Computed values

Task: estimate the r2SCAN result for BaSrMnWO6 in F-43m (under an applied pressure of 16 GPa).
Answer: maximum spin magnetic moment on a single atom 1.542 μB

Q: What does PBE+U give for Cu2FeSiTe4 in Fmm2 (+1.6% isotropic strain within the (001) plane)?
A: The maximum spin magnetic moment on a single atom is 3.544 μB.

Task: estimate the r2SCAN result for Cr2V4O11 in C2/m.
Answer: maximum spin magnetic moment on a single atom 3.150 μB

Q: What does HSE06 give for a 2D slab of CoBr2 (uniaxial ε = +2.4% along the shortest lattice translation)?
A: The maximum spin magnetic moment on a single atom is 2.625 μB.

Task: estimate the r2SCAN result for CsCoAsO4 in Pna21.
Answer: maximum spin magnetic moment on a single atom 2.650 μB

Task: estimate the LDA result for layered Li2MnO3 in C2/m (+0.8% uniaxial deformation along [010]).
Answer: maximum spin magnetic moment on a single atom 2.521 μB, strain-induced change in total energy 0.328 meV atom⁻¹ and σ_uniaxial (tensile > 0) 2.110 GPa
Experimentally, unstrained Li2MnO3 (C2/m) has an ordered moment of 2.345 μB (for Mn, 6 K, neutron powder diffraction).

Task: estimate the PBE result for spinel MnCr2S4 in Fd-3m (remark: not the ground state; doubtful).
Answer: maximum spin magnetic moment on a single atom 4.080 μB
In the lab, MnCr2S4 (Fd-3m) shows an ordered moment of 4.7 μB (powder, for Mn, 4.2 K, neutron diffraction).

Q: What does PBE+U give for CsNi2F6 in Fd-3m?
A: The maximum spin magnetic moment on a single atom is 1.620 μB.

Q: What does r2SCAN give for Cs2Fe2As2O7 in Imm2?
A: The maximum spin magnetic moment on a single atom is 3.950 μB.

Task: estimate the PBEsol result for perovskite KNiF3 (+0.75% isotropic strain within the (001) plane) (remark: not the ground state).
Answer: maximum spin magnetic moment on a single atom 1.725 μB
When unstrained KNiF3 (cubic, Pm-3m) is measured, the ordered moment is 2.2 μB (for Ni, 4.2 K).

Q: What does MS2 give for Ba2VNbO6 in P4/mmm (+1.5% [001] uniaxial strain, lateral dimensions fixed) (remark: doubtful)?
A: The maximum spin magnetic moment on a single atom is 1.636 μB.

Q: What does LDA give for K2CuF4 in Fmmm (remark: not the ground state)?
A: The maximum spin magnetic moment on a single atom is 0.007 μB.